Simulation summary

formula & symmetry & case & method & result & observed \\
\hline
BeSiAs2 & P-4m2 & - & r²SCAN & formation energy from the elements -0.29 eV/atom & - \\
LaCoGe & P4/nmm & - & r²SCAN & cell volume per atom 21.1 Å³ per atom & volume = 20.60 Å³/atom (diffraction) \\
wurtzite MnSe & - & - & HSE06 & calculated smallest direct band-gap energy E$_{g}$,dir 3.37 eV & MnSe (P63mc): band gap = 3.5 eV (nanostructure, optical gap) \\
IrInP$_{6}$ & Pn-3, no. 201 & - & r²SCAN & density 5.56 g/cm3; signed distance to the hull of all other phases (positive above) 182 meV/atom; cohesive energy E$_{c}$ 4.02 eV/atom; density of states at the Fermi level 0.01 per eV per atom & - \\
Cd3TeS2 & Fdd2 & - & r2SCAN+rVV10 & shear modulus μ 15 GPa; elastic modulus 42 GPa & - \\
AgPN2 & I-4m2 & - & r²SCAN & density 5.93 g/cm3; cohesive energy E$_{c}$ 4.01 eV/atom & - \\
Ti$_{8}$SnGe$_{7}$Sb$_{4}$Te$_{4}$ & Cmm2, no. 35 & - & r²SCAN & density 7.13 g/cm3; cohesive energy E$_{c}$ 4.13 eV/atom; density of states at the Fermi level 0.288 per eV per atom & - \\
Hf$_{2}$V$_{3}$Si (10-10) surface & P6$_{3}$/mmc, no. 194 & - & r²SCAN & surface energy γ 2.20 J/m² & - \\
Zr$_{7}$W$_{2}$Ge$_{2}$C$_{8}$ (0001) surface & P6$_{3}$/mmc, no. 194 & - & LDA & surface energy γ 1.71 J/m² & - \\
Mg$_{2}$Ge$_{3}$O$_{8}$ & R-3m, no. 166 & - & HSE06 & cell volume per atom 10.2 Å³ per atom & - \\
CaNiGe (20-1) surface & P2$_{1}$/c, no. 14 & spin-restricted & r²SCAN & surface energy γ 0.95 J/m² & - \\
orthorhombic LaGaO$_{3}$ & Pnma, no. 62 & - & r2SCAN+U & formation energy from the elements -3.05 eV/atom & - \\
SrCu$_{6}$HgIn$_{6}$O$_{14}$ & R-3, no. 148 & - & HSE06 & density 6.52 g/cm3; signed distance to the hull of all other phases (positive above) 31 meV/atom & - \\
Ni$_{4}$Ga$_{3}$Ge$_{4}$ & R-3m, no. 166 & - & r²SCAN & net magnetic moment μ 0.00 Bohr magnetons per atom & - \\
TiCu2As2 & P-3m1 & (01-11) surface, slab: large & RPBE & RPBE adsorption energy of H 0.59 eV; ΔE$_{ads}$(CO) at the RPBE level -0.61 eV; RPBE-calculated ΔE$_{ads}$(H) − ΔE$_{ads}$(CO) 1.20 eV & - \\
Li$_{2}$Sr$_{2}$Sn$_{2}$Te$_{5}$ & P-3m1, no. 164 & - & evGW0 from r2SCAN & smallest direct gap from eigenvalue self-consistent GW0 1.47 eV & - \\
V$_{12}$WN$_{3}$ & P-1, no. 2 & - & r²SCAN & formation energy from the elements -0.62 eV/atom & - \\
SrCaLaCu$_{2}$ZnSi$_{3}$ (213) surface & Ama2, no. 40 & - & r²SCAN & surface energy γ 1.00 J/m² & - \\
ZnBe$_{4}$Se$_{4}$S & P2$_{1}$, no. 4 & - & r2SCAN+rVV10 & effective hole mass m$_{h}$* along the direction of smallest mass 0.78 m_0; hole effective mass in the heaviest direction 1.34 m_0; magnitude of the exchange splitting of the valence band edge 0.00 eV; energy separation to the next band at the valence band maximum 0.02 eV & - \\
wurtz-kesterite Li$_{2}$ZnSnS$_{4}$ & - & - & r²SCAN & net magnetic moment μ 0.00 Bohr magnetons per atom & - \\
Ta$_{4}$SbAs$_{3}$ & Pmm2, no. 25 & - & r2SCAN+rVV10 & cell volume per atom 18.1 Å³ per atom & - \\
YMg$_{4}$Cu & Cmmm, no. 65 & - & r²SCAN & calculated bandgap energy 0.00 eV & - \\
V$_{19}$S$_{36}$ & P1, no. 1 & - & r²SCAN & density 3.51 g/cm3; cohesive energy E$_{c}$ 4.61 eV/atom; density of states at the Fermi level 0.101 per eV per atom & - \\
Mg$_{12}$Sb$_{6}$ON$_{17}$ (010) surface & P1, no. 1 & - & r²SCAN & surface energy γ 1.38 J/m² & - \\